Simulation summary

crystal  space group  expt.  functional  result
defect chalcopyrite CdAl2Se4  I-4  volume 25.20 Å³/atom (diffraction)  DFT-r2SCAN  volume 26 Å³/atom
CeNi5  P6/mmm  formation enthalpy -168.6 kJ/mol (powder, high-temperature direct synthesis calorimetry)  DFT-r2SCAN  energy of formation -0.3 eV/atom
Cl6MnNi  R-3  -  r2SCAN+U+rVV10  largest atomic moment 3.34 μB; magnetisation 0.36 T; lead of parallel spins over the best other order 9 meV per magnetic atom
MnNaTe2  I2_12_12_1  -  DFT-r2SCAN  net moment 0.0 μB/atom
NbO4V  P2_12_12_1  -  DFT-r2SCAN  largest atomic moment 1.46 μB; magnetisation 0.34 T; lead of parallel spins over the best other order 19 meV per magnetic atom
BrCoCs2F3  P-3m1  -  DFT-r2SCAN  energy of formation -2.3 eV/atom
magnesium tellurite (MgTeO3)  R-3  -  DFT-PBE  energy of formation -1.7 eV/atom
Cs3PdSn3Bi  P21/m  -  DFT-PBE  volume 44 Å³/atom